Calculated properties

Q: What does HSE06 give for Al8Cr (I4/mmm, #139)?
A: The magnetization M is 0.44 μB/atom.

Q: What does PBEsol give for AgCl6LaRb2 (Fm-3m, #225) (remark: without LO-TO splitting)?
A: The maximum zone-center phonon frequency (no LO-TO splitting) is 295 1/cm.

Task: estimate the HSE06 result for Nb2MnFeIr2Al2 (P-4m2) (+1.5% biaxial strain in the (001) plane, other dimensions held).
Answer: magnetization M 0.18 μB/atom

Q: What does PET-MAD-S 1.6 (machine-learned potential) give for ordered GeS0.25Se0.5Te0.25 (R3m, #160)?
A: The lowest zone-centre optic mode frequency (negative when imaginary) is 43.97 1/cm.

Task: estimate the GFN1-xTB (tight binding) result for ordered Si0.5Sn0.5 (I-4, #82).
Answer: incompressibility 66 GPa

Task: estimate the r2SCAN result for Zn4SSe3 (Amm2) (-1.5% uniaxial strain along [010]).
Answer: orientationally averaged effective hole mass (harmonic average) 0.331 m_e, total energy per atom referenced to zero strain 1.487 meV atom⁻¹ and uniaxial stress (tension positive) -1.375 GPa

Task: estimate the PET-OMAD-S (machine-learned potential) result for Pb3SSeSnTe2 (Pmm2, #25).
Answer: volume per atom 29.8 Å³ per atom

Task: estimate the AM05 result for Ag2BiIn5Ni2 (P3m1, #156) (+3% biaxial strain in the (0001) plane, other dimensions held).
Answer: computed energy gap 0.00 eV

Q: What does PET-MAD-S 1.6 (machine-learned potential) give for Ag2HgSe2SiTe2 (Pm, #6)?
A: The Voigt–Reuss–Hill shear modulus is 13.07 GPa, the modulus of elasticity (Hill average) is 35.51 GPa, the Γ-point frequency of the computational cell's topmost phonon branch is 392.5 1/cm, the relative energy E_rel (reference: Fmm2 ordering) is -0.624 meV atom⁻¹, the Poisson's ratio (Voigt–Reuss–Hill average) is 0.359 and the vL (polycrystal) is 3.086 km/s.

Q: What does MACE-MPA-0 (machine-learned potential) give for O9Sc2Sr3Ti (P-3m1, #164)?
A: The lowest zone-centre optic mode frequency (negative when imaginary) is -102.7 1/cm.

Task: estimate the PBEsol result for Cr2Ru (Fd-3m, #227) (at 4.5 GPa).
Answer: computed energy gap 0.00 eV

Task: estimate the HSE06 result for Re2AlGaSi2 (P21/m).
Answer: relative energy E_rel (reference: P4mm ordering) 3.469 meV atom⁻¹

Task: estimate the MS0 result for BiMg2O6Sc (R3, #146).
Answer: effective mass of electrons 0.56 m_e

Task: estimate the mBJ result for MgTe (F-43m) (-4.5% uniaxial strain along [111]).
Answer: computed energy gap 3.28 eV
Measurements on unstrained MgTe (F-43m) find a band gap of 3.5 eV (quoted in the Experimental column of Table 1).

Q: What does r2SCAN give for GaNi2Ti (P4/mmm, #123) (+1.6% biaxial strain in the (001) plane, other dimensions held)?
A: The mean nearest-neighbour (NN) spacing is 2.571 angstrom, the minimum first-shell distance around Ni is 2.562 angstrom and the largest Ni–ligand distance in the first coordination shell is 3.070 angstrom.

Task: estimate the PBEsol result for Mg2Cd3S4Te (R3m).
Answer: computed energy gap 0.29 eV

Q: What does PBEsol give for Cu4Ti3 (I4/mmm, #139) (-1.2% biaxial strain in the (001) plane) (remark: doubtful)?
A: The mean in-plane normal stress in the tension-positive convention is -2.541 GPa.

Q: What does PBEsol give for AsGa3Te3 (R3m, #160) (at 1.5 GPa)?
A: The DOS within ~0.2 eV of EF is 0.334 states/eV per atom.

Q: What does rVV10 give for RuI3 (C2/m)?
A: The volume per atom is 33.2 Å³ per atom.

Q: What does LDA give for Cu2SrSnSe4 (I-42m) (at 6 GPa)?
A: The computed energy gap is 0.00 eV.

Q: What does r2SCAN give for cadmium tin nitride (I41/amd, #141)?
A: The C33 is 193.9 GPa, the C44 is 96.62 GPa, the Poisson's ratio (Voigt–Reuss–Hill average) is 0.286, the vL (polycrystal) is 5.614 km/s, the polycrystalline shear wave velocity is 3.075 km/s and the Debye temperature derived from elastic moduli is 434.2 K.

Task: estimate the HSE06 result for AgLuOSe (P4/nmm, #129).
Answer: computed lowest direct band-gap energy E_dir 1.970 eV

Task: estimate the HSE06 result for AgCo7 (Fm-3m, #225).
Answer: incompressibility 117 GPa

Q: What does HSE12s give for HfN2SiZr4 (P-6m2, #187) (-1.2% biaxial strain in the (0001) plane)?
A: The DOS within ~0.2 eV of EF is 0.509 states/eV per atom.

Q: What does SOGGA11 give for ordered CdSn0.5Si0.5P2 (I-4, #82) (remark: doubtful)?
A: The orientationally averaged effective hole mass (harmonic average) is 0.332 m_e.

Q: What does rev-vdW-DF2 give for As3Cl3S2Se (P1, #1) (P1 order with 53% unlike pairs)?
A: The computed energy gap is 1.47 eV.

Task: estimate the r²SCANh result for wolframite-type gallium tantalate (P2/c, #13) (+1% biaxial strain in the (001) plane).
Answer: computed energy gap 4.96 eV
Experiment gives unstrained GaTaO4 (P2/c) a band gap of 4.61 eV (powder, diffuse reflectance).

Q: What does r2SCAN give for In2GaBNP3 (P1) (-2% biaxial strain in the (010) plane)?
A: The volume per atom is 17.1 Å³ per atom.

Q: What does HSE06 give for CsCl-type cesium bromide (-0.8% biaxial strain in the (110) plane) (remark: doubtful)?
A: The orientationally averaged effective hole mass (harmonic average) is 1.298 m_e.

Task: estimate the rev-vdW-DF2 result for ordered Ga0.875Al0.125Te0.25Se0.75 (P3m1, #156) (+2% uniaxial strain along [1-100], other dimensions held).
Answer: effective mass of electrons 0.08 m_e

Q: What does MACE-MPA-0+D3(BJ) (machine-learned potential) give for Al4As5In2Sb (P3m1, #156) (+1% biaxial strain in the (0001) plane)?
A: The volume per atom is 25.9 Å³ per atom.

Q: What does PBEsol give for Ag4Co (Ibam, #72) (+1.5% uniaxial strain along [100], other dimensions held)?
A: The magnetization M is 0.32 μB/atom.